Calculated properties

HSE06 predicts that ordered Sn0.5Si0.5P (space group I-42d, No. 122) has an energy of formation of 0.07 eV per atom.
PET-OMat-S (machine-learned potential) gives Co5Pd2Ni5 (space group C2/m, No. 12) ((010) in-plane biaxial strain of -3%, no out-of-plane cell relaxation) an energy relative to the unstrained cell of 26.11 meV/atom and a mean in-plane stress, positive in tension of -12.59 GPa.
AM05 predicts that bcc Fe (space group Im-3m) (spins parallel) has a density of states within about 0.4 eV of the Fermi level of 0.937 states/eV per atom, a spin polarisation near the Fermi level of 38.04 % and a largest spin moment on one atom of 2.129 μB. In the lab, Fe (Im-3m) shows an ordered moment of 2.18 μB (for Fe, net of 3d and 4s parts, neutron diffraction).
optB88-vdW predicts that NbPtSi (space group Imma, No. 74) has a calculated band gap of 0.00 eV.
N12-SX predicts that AuCuBi2O2S2 (space group P-4m2) (on the lattice of AgCuBi2O2S2) has a calculated smallest direct gap of 1.323 eV and a median energy of the optical transitions of 5.009 eV.
PET-OMat-S (machine-learned potential) predicts that ordered Hf0.8Zr0.2Ag (space group P4/mmm, No. 123) has a volume of 19.6 Å³ per atom.
PBEsol predicts that Ca4Se3 (space group R-3m) has a volume of 28.0 Å³ per atom.
HSE06+BSE gives RbScS2 (space group P6_3/mmc, No. 194) a binding energy of the lowest direct exciton of 0.592 eV, an energy of the lowest bright exciton of 3.067 eV and a refractive index at 589 nm with excitons of 2.609.
rSCAN predicts that RbKCu2C4 (space group P-4m2, No. 115) (remark: doubtful) has a hole mass (harmonic mean over directions) of 1.117 m_e.
rev-vdW-DF2 gives LuFe2O4 (space group R-3m, No. 166) a volume of 12.2 Å³ per atom. When it is measured, the volume is 12.34 Å³/atom (diffraction).
PBEsol gives CsCdCO3H (space group P-6m2, No. 187) a mean electron mass of 0.32 electron masses.
r2SCAN gives Co2NiAl3 (space group P4/mmm, No. 123) a density of states within about 0.2 eV of the Fermi level of 0.548 states/eV per atom.
MACE-MPA-0 (machine-learned potential) gives Cu3GeS4 (space group Pmn21) a bulk modulus of 68 GPa.
WC predicts that Ni5CuSb2 (space group R-3m, No. 166) has a density of states within about 0.2 eV of the Fermi level of 0.584 states/eV per atom.
B1WC predicts that Pb2MgZnSe4 (space group Pm, No. 6) (in the unit cell of Pb2CdZnSe4) has a calculated band gap of 2.30 eV.
SevenNet-l3i5 (machine-learned potential) predicts that Ta5CuAl4 (space group P4/mmm) (remark: without LO-TO splitting) has a top optical phonon of 327 cm⁻¹.
LDA gives VNi (space group P4/mmm, No. 123) (+1% strain applied along the [001] axis) a density of states within about 0.2 eV of the Fermi level of 0.916 states/eV per atom and a mean Fermi velocity of 3.661 10⁵ m/s.
mBEEF gives TbPtC2 (space group Amm2, No. 38) (+2% [100] uniaxial strain, lateral dimensions fixed) a density of states within about 0.2 eV of the Fermi level of 0.822 states/eV per atom, a mean Fermi velocity of 1.322 10⁵ m/s, a spin polarisation near the Fermi level of -77.63 % and a largest spin moment on one atom of 5.608 μB.
PBEsol gives NbRhAuZn (space group I-4m2, No. 119) a density of 12.56 g/cm³, a mean distance to the nearest neighbour of 2.775 Å, a lattice constant a of 3.934 Å, a lattice constant c of 7.826 Å and a mean distance from the Nb site to its 12 nearest neighbours of 2.777 Å.
evGW0@r2SCAN gives C6H3Cl2NO2 (space group P2_1/m, No. 11) a calculated band gap of 5.55 eV.
HISS predicts that Pt6Pd5Si (space group Cmmm, No. 65) has a calculated band gap of 0.00 eV.
OFR2 predicts that Cd3WN4 (space group I-42m, No. 121) has a volume of 15.2 Å³ per atom.
r2SCAN gives CaB2O4 (space group Cccm, No. 66) an elastic Debye temperature of 770.9 K.
SevenNet-0 (machine-learned potential) gives CaBeAsH (space group P3m1, No. 156) an elastic constant C44 of 33.25 GPa, a Poisson's ratio (Hill average) of 0.281, a longitudinal speed of sound in a polycrystal of 5.724 km/s, a transverse speed of sound in a polycrystal of 3.159 km/s and an elastic Debye temperature of 424.3 K.
PBEsol predicts that Au6Sn5 (space group C2/c, No. 15) (biaxially strained by -0.75% in the (001) plane) (remark: doubtful: the k-mesh, or the interpolation on it, may be too coarse) has a density of states within about 0.4 eV of the Fermi level of 0.364 states/eV per atom.
HSE06 predicts that ordered In0.6Al0.4P (space group C2/m, No. 12) (biaxially strained by +2.4% in the (001) plane) has a density of states within about 0.2 eV of the Fermi level of 0.360 states/eV per atom.
r2SCAN+D3(BJ) predicts that Ta4V5 (space group I4/mmm, No. 139) (remark: doubtful: it includes the strain energy of another functional's geometry) has an energy of formation of 0.04 eV per atom.
DD-r2SCANH gives C17H10N5O8Se4 (space group P-1, No. 2) (in the unit cell of C17H10N5O8S4) (remark: doubtful: the k-mesh, or the interpolation on it, may be too coarse) a calculated smallest direct gap of 1.573 eV.
MACE-MPA-0 (machine-learned potential) gives RuCo2Ni (space group Cm, No. 8) (pressurized to 4 GPa) a volume of 11.6 Å³ per atom.
HSE06 predicts that UGeSe (space group I4/mmm, No. 139) (+1.5% strain applied along the [001] axis) has a net moment of 0.71 μB per atom.
HISS gives Fe6AlSnC2 (space group Fm-3m, No. 225) a calculated band gap of 0.00 eV.
LDA predicts that ZrNb2WC4 (space group R3m, No. 160) has a density of states within about 0.2 eV of the Fermi level of 0.311 states/eV per atom.